DFT-LDA gives trigonal Cr2K3NaO8 (-2% uniaxial strain along [0001]) an energy relative to the unstrained structure of 1.783 meV per atom and a uniaxial tensile stress (negative in compression) of -2.044 GPa.

MACE-MPA-0 (machine-learned potential) predicts that AlN3Sc2 (I-4m2) (remark: doubtful: it relaxed to a cell whose proportions differ from the given one's by over 8%) has a GH of 55.30 GPa, a Young's modulus (Voigt–Reuss–Hill average) of 148.4 GPa, an elastic constant C11 of 288.7 GPa, an elastic constant C12 of 121.6 GPa, an elastic constant C13 of 141.1 GPa and an elastic constant C33 of 143.1 GPa.

PBE0 predicts that Ga4TeSeS2 (P3m1) (-2% biaxial strain in the (0001) plane) has a calculated energy band gap of 1.60 eV.

In experiments on unstrained MnSnO3 (R-3), a = 5.359, c = 14.505 Å (diffraction). r²SCAN predicts that ilmenite-type manganese metastannate (-2.25% biaxial strain in the (0001) plane) has a lattice parameter along the a axis of 5.248 Å, a length of lattice vector c of 14.84 Å, a mass density of 6.240 g/cm³, a mean nearest-neighbour (NN) spacing of 2.043 Å, a distance from manganese to the closest atom in its first coordination shell of 2.098 Å and a largest Mn–ligand distance in the first coordination shell of 2.303 Å.